{"compound": "BiSbSeTe2", "system": "sheet, +4% biaxial strain in its plane", "method": "HSEsol", "calculated electronic band gap [eV]": 0.7}
{"compound": "Sn3SiGe4", "space_group": "P-43m, No. 215", "system": "+1.2% biaxial strain in the (001) plane", "method": "PBEsol", "DOS within ~0.2 eV of E_F [states/eV per atom]": 0.034, "energy relative to the unstrained structure [meV per atom]": 2.110, "mean biaxial stress (tension positive) [GPa]": 1.102}
{"compound": "LiPtAgGa", "space_group": "F-43m, No. 216", "method": "MACE-MPA-0 (machine-learned potential)", "K_0 [GPa]": 98}
{"compound": "MgAg2", "space_group": "Immm", "system": "-2.25% uniaxial strain along [001]", "method": "EAM (force field)", "remark": "doubtful: it relaxed to a cell whose proportions differ from the given one's by over 8%", "energy relative to the unstrained structure [meV per atom]": 0.768, "longitudinal stress in uniaxial tension (+) or compression (−) [GPa]": -0.654}
{"compound": "SnSSe", "space_group": "P2/m, No. 10", "system": "+2% uniaxial strain along [001]", "method": "PBE+D3(BJ)", "remark": "doubtful: the pseudopotential, basis or grid may have caused an error", "softest optical mode frequency at q = 0 (negative if unstable) [cm⁻¹]": 65.27}
{"compound": "Ge3Si", "space_group": "C2/m", "system": "+0.8% biaxial strain in the (100) plane", "method": "Tersoff (force field)", "softest optical mode frequency at q = 0 (negative if unstable) [cm⁻¹]": 162.2}
{"compound": "SnSiO4", "space_group": "F-43m, No. 216", "method": "PBEsol+U", "softest optical mode frequency at q = 0 (negative if unstable) [cm⁻¹]": -120.5}
{"compound": "Sc3InN4", "space_group": "Pm-3m, No. 221", "method": "B3LYP", "calculated electronic band gap [eV]": 2.0}
{"compound": "TiCoNiSi6", "space_group": "I4mm, No. 107", "method": "PBE", "mean atomic volume [Å³/atom]": 14}
{"compound": "CdI2-type magnesium diiodide", "system": "+1.6% biaxial strain in the (0001) plane, other dimensions held", "method": "optB88-vdW", "energy relative to the unstrained structure [meV per atom]": 3.471, "mean biaxial stress (tension positive) [GPa]": 0.932}
{"compound": "Ge3Si7", "space_group": "R3m, No. 160", "system": "at 1.5 GPa", "method": "GFN1-xTB (tight binding)", "mean atomic volume [Å³/atom]": 22}
{"compound": "PbCaZrHfO6", "space_group": "F-43m", "method": "SevenNet-0 (machine-learned potential)", "remark": "without LO-TO splitting", "highest-frequency Γ mode without LO–TO splitting [cm⁻¹]": 839}
{"compound": "TiReSe4", "space_group": "P-6m2, No. 187", "method": "PBE", "DOS within ~0.2 eV of E_F [states/eV per atom]": 0.712}
{"compound": "Li7Sn2", "space_group": "Cmmm, No. 65", "system": "+1% uniaxial strain along [010]", "method": "PBEsol", "DOS within ~0.4 eV of E_F [states/eV per atom]": 0.167, "energy relative to the unstrained structure [meV per atom]": 0.196, "longitudinal stress in uniaxial tension (+) or compression (−) [GPa]": 0.597}
{"compound": "L11 NiCu", "space_group": "R-3m, No. 166", "method": "EAM (force field)", "mean atomic volume [Å³/atom]": 11}
{"compound": "HgSn2", "space_group": "Fm-3m", "method": "PBEsol", "softest optical mode frequency at q = 0 (negative if unstable) [cm⁻¹]": 72.54}
{"compound": "ScAlP2", "space_group": "P3m1, No. 156", "system": "at 4 GPa", "method": "PBE", "volumetric change [%]": -5.088}
{"compound": "Pb4S3Se", "space_group": "R-3m, No. 166", "system": "-1% biaxial strain in the (0001) plane", "method": "PBEsol", "cell parameter a [Å]": 4.163, "length of lattice vector c [Å]": 41.64, "density [g/cc]": 8.003, "mean NN distance [Å]": 2.954, "minimum first-shell coordination distance d_min of Se [Å]": 3.023, "first-shell Se bond distance (max.) [Å]": 3.023}
{"compound": "Ba2ZrTiO6", "space_group": "P4/mmm, No. 123", "system": "+1% biaxial strain in the (001) plane", "method": "PBE", "electron band mass [mₑ]": 0.66}
{"compound": "Sr2HfTiO6", "space_group": "Pmm2", "system": "+3% biaxial strain in the (010) plane, other dimensions held", "method": "r2SCAN+rVV10", "remark": "doubtful", "electron band mass [mₑ]": 1.74}
{"compound": "FeB-type titanium monosilicide", "space_group": "Pnma, No. 62", "system": "-1.5% uniaxial strain along [001]", "method": "PBE", "DOS within ~0.2 eV of E_F [states/eV per atom]": 0.300, "energy relative to the unstrained structure [meV per atom]": 3.019, "longitudinal stress in uniaxial tension (+) or compression (−) [GPa]": -4.191}
{"compound": "YSbS3", "system": "atomically thin sheet", "method": "PBE", "ionisation energy [eV]": 6.2}
{"compound": "WMoO6", "space_group": "P21/m, No. 11", "system": "-1.5% biaxial strain in the (001) plane", "method": "rev-vdW-DF2", "mean atomic volume [Å³/atom]": 13}
{"compound": "WPt", "space_group": "P4/mmm", "system": "-4.5% uniaxial strain along [110], other dimensions held", "method": "PET-OMat-S (machine-learned potential)", "remark": "without LO-TO splitting", "highest-frequency Γ mode without LO–TO splitting [cm⁻¹]": 178}
{"compound": "NiV2", "space_group": "Fm-3m, No. 225", "method": "r2SCAN", "formation energy per atom [eV/atom]": 0.5}
{"compound": "AlSn2VO8", "space_group": "I-4, No. 82", "method": "r2SCAN", "remark": "doubtful: it includes the strain energy of another functional's geometry", "formation energy per atom [eV/atom]": -2.2}
{"compound": "Hg5Se4Te", "space_group": "I-4m2", "system": "+1% uniaxial strain along [001]", "method": "LDA", "energy relative to the unstrained structure [meV per atom]": 0.195, "longitudinal stress in uniaxial tension (+) or compression (−) [GPa]": 0.221}
{"compound": "CdZnS2", "space_group": "P-4m2, No. 115", "method": "PBEsol+D3(BJ)", "energy relative to the R3m phase [meV per atom]": -12.39}
{"compound": "GeSi2", "space_group": "P3m1, No. 156", "system": "-2.4% biaxial strain in the (11-20) plane", "method": "Tersoff (force field)", "mean atomic volume [Å³/atom]": 20}
{"compound": "Ge2SiN4", "space_group": "P21/m", "system": "+1% uniaxial strain along [001]", "method": "PET-MAD-S 1.6 (machine-learned potential)", "mean atomic volume [Å³/atom]": 12}
{"compound": "Ni5Li4Ga", "space_group": "P4/m, No. 83", "method": "LDA", "remark": "doubtful", "DOS within ~0.2 eV of E_F [states/eV per atom]": 0.508}
{"compound": "vacancy-ordered double perovskite cesium titanium(IV) chloride", "system": "+2.25% shear strain between [110] and [001]", "method": "r2SCAN", "calculated electronic band gap [eV]": 2.7, "experiment": "Cs2TiCl6 (Fm-3m): optical gap 2.54 eV (film, optical absorption onset)"}